Computed values

[r2SCAN+rVV10] CsHf8S14Sc17Se28 (C2/m, monoclinic): theoretical minimum direct band gap = 1.18 eV
[HSE06 hybrid DFT] pyrite-type N2Si: theoretical minimum direct band gap = 7.34 eV
[HSE06 hybrid DFT] MgAgAs-type hafnium nickel tin: theoretical minimum direct band gap = 1.50 eV, theoretical SOC-corrected band gap = 0.40 eV; vs measured: band gap = 0.49 eV (roughly, above 200 K, from the activation of conduction, on a single crystal)
[HSE06 hybrid DFT] CaClNSr (P2_1/m, monoclinic): theoretical minimum direct band gap = 3.15 eV
[HSE06 hybrid DFT] Rb2MnGaN4 (P2/c): theoretical minimum direct band gap = 1.07 eV
[r2SCAN meta-GGA] BeTe2Zn (I-42d, tetragonal): theoretical minimum direct band gap = 2.46 eV
[r2SCAN meta-GGA] Bi5Ir3Mo12O48 (P1, triclinic): theoretical minimum direct band gap = 2.05 eV
[HSE06 hybrid DFT] Mg2CdS3 (Cmc21): theoretical minimum direct band gap = 3.75 eV, theoretical SOC-corrected band gap = 3.73 eV